{"formula": "MgAl2O4", "sg": "Cmm2", "lab value": "MgAl2O4 (Fd-3m): volume 9.87 Å³/atom (diffraction)", "xc": "hybrid DFT (HSE06)", "atomic volume [Å3/atom]": 9.4}
{"formula": "wurtzite AlAs", "lab value": "AlAs (F-43m): volume 22.67 Å³/atom (diffraction)", "xc": "DFT (r2SCAN)", "atomic volume [Å3/atom]": 22.9}
{"formula": "Ga2HfTeSe3", "sg": "P3m1", "xc": "r2SCAN+rVV10", "atomic volume [Å3/atom]": 26.7}
{"formula": "Be7Al2P2S4Cl6", "sg": "C222", "xc": "r2SCAN+rVV10", "atomic volume [Å3/atom]": 17.9}